Calculated properties

1. zinc-blende GaP(110) slab, 9.7 Å film: HSE06@PBE electron affinity χ 4.09 eV; vs experimental value: electron affinity = 3.74 eV ((110) face, photoemission ionisation energy less the band gap)
2. NiAg2Cu3 [No. 12]: PBEsol shortest interatomic distance 2.554 Å
3. PdAuSn2, film with its surfaces parallel to the (10-10) planes, about 15 Å thick, with In for the outermost Sn: r²SCAN E_vac − EF 3.99 eV
4. ThMn2Ge2(100) slab [No. 139], 8.0 Å film: PBEsol mean nearest-neighbour (NN) spacing 2.505 Å, film thickness t from the outermost nuclear positions 6.277 Å, shortest interatomic distance 2.340 Å
5. C, substitutional P dopant (P_C) in a sheet, 1 in 32: r²SCAN a-axis length 2.471 Å, thickness d from the bottommost to the topmost atom 1.250 Å, mean distance between the dopant and its 3 nearest neighbours 1.746 Å, per-atom area change ΔA/A0 1.083 %
6. FeB-type HfSi [Pnma], (001) surface, 10.4 Å film: PBEsol E_surf 2.59 J m-2
7. wurtzite GaN(10-10) slab, 8.3 Å film: PBEsol+D3(BJ) IP 5.76 eV; vs experimental value: GaN (P63mc): ionisation energy = 7.5 eV (p-type; sum of electron affinity and band gap)
8. ordered Zr0.5Hf0.5O2(001) slab [No. 13], 5.3 Å film: PBEsol IP 5.93 eV
9. In7PAs6 [No. 146], Zn substitutional on In (Zn_In) (site 1 of 3), 1 in 14: SevenNet-0 (machine-learned potential) ΔE_sub -0.15 eV
10. zinc-blende Si0.5Ge0.5(110) slab, 7.9 Å film, hydrogen-capped: HSE06@PBE calculated minimum direct energy gap 1.852 eV
11. ZrTi3N4 [Cmmm], O substituting for N (next to 5 Ti and 1 Zr), 1 in 16: PBE a-axis length 6.151 Å, b lattice parameter 8.686 Å, unit-cell parameter c 3.081 Å, mean distance between the dopant and its 6 nearest neighbours 2.270 Å, relative change in volume per atom 0.308 %
12. Nb3CN2 [No. 155], neutral C-site vacancy (V_C), 24-atom cell: LDA near-Fermi-level density of states (DOS, window half-width ≈ 0.4 eV) 0.323 states/eV per atom
13. chalcopyrite CdSnSb2, Au substitutional on Cd (Au_Cd), under +0.75% of biaxial strain in the (001) plane, 1 in 8: PBE+D3(BJ) (remark: doubtful: it includes the strain energy of another functional's geometry) ΔE_sub 0.33 eV
14. ordered Sn0.5Ge0.5O2(001) slab [No. 13], 5.1 Å film: PBE calculated Eg 2.67 eV
15. LaYGeI2 [R3m]: PBE+D3(BJ) a-axis length 4.311 Å, unit-cell parameter c 31.72 Å, ρ 5.408 g/cm³, mean nearest-neighbour (NN) spacing 3.057 Å, mean spacing of neighbouring layers 10.57 Å
16. L12 TaCo3 [Pm-3m], (111) surface, 8.3 Å film: PBEsol E_surf 3.12 J m-2
17. In2S3 [No. 167], Hg substitutional on In (Hg_In), 1 in 12: LDA (remark: doubtful: the moment doesn't fit the electron count, so bands are partly filled on this k-mesh) calculated largest Eg near the Fermi energy 0.259 eV, calculated highest occupied to lowest unoccupied eigenvalue gap 0.000 eV; vs experimental value: undoped In2S3 (I41/amd): band gap = 2.1 eV
18. HfZrS3Te [Cm], sheet, 2 layers: rVV10 calculated Eg 0.00 eV
19. HgZnSe2 [P3m1], (11-20) surface, 8.3 Å film: PBEsol IP 5.63 eV
20. ordered GaAs0.2Sb0.8 [No. 44]: PBE V/N 28.7 A^3/atom
21. NiS(001) slab [No. 225], 14.0 Å film: LDA near-Fermi-level density of states (DOS, window half-width ≈ 0.2 eV) 0.785 states/eV per atom
22. ordered Ga0.5Al0.5N(11-20) slab [No. 160], 6.3 Å film: HSE06@PBE calculated Eg 3.15 eV
23. Sr2InPO6 [Fm-3m], (110) surface, 10.9 Å film: PET-OMat-S (machine-learned potential) E_surf 1.39 J m-2
24. GeO2, film with its surfaces parallel to the (101) planes, about 7 Å thick: HSE06 IP 8.61 eV
25. ordered PbS0.75Se0.25 [No. 166]: PBE calculated largest Eg near the Fermi energy 0.451 eV, calculated highest occupied to lowest unoccupied eigenvalue gap 0.451 eV
26. LuF3 [P-3m1]: PBE V/N 13.8 A^3/atom
27. SnGe4SeTe4 [R3m], (11-20) surface, 8.4 Å film: PBE (remark: doubtful: it includes the strain energy of another functional's geometry) E_surf 0.20 J m-2
28. Hf2InC MAX phase, neutral Hf antisite on the In site (Hf_In), 32-atom cell, from the pure elements: PET-MAD-S 1.6 (machine-learned potential) energy of formation 1.45 eV
29. GeSiCSn(11-20) slab [No. 160], 3.7 Å film: PBE IP 4.89 eV
30. Ag2Li4BiSb [No. 129], neutral Ag-site vacancy (V_Ag) (next to 8 Li and 4 Sb), 32-atom cell, from the pure elements: PBE+D3(BJ) (remark: doubtful: it includes the strain energy of another functional's geometry) energy of formation 0.47 eV
31. AgCu5Sn2 [No. 25], neutral Sn-site vacancy (V_Sn) (site 2 of 2), 32-atom cell, from the pure elements: PET-OMat-S (machine-learned potential) energy of formation 1.49 eV
32. TlGaSeTe [P63mc], sheet, 2 layers: PBE+D3(BJ) E_vac − EF 4.77 eV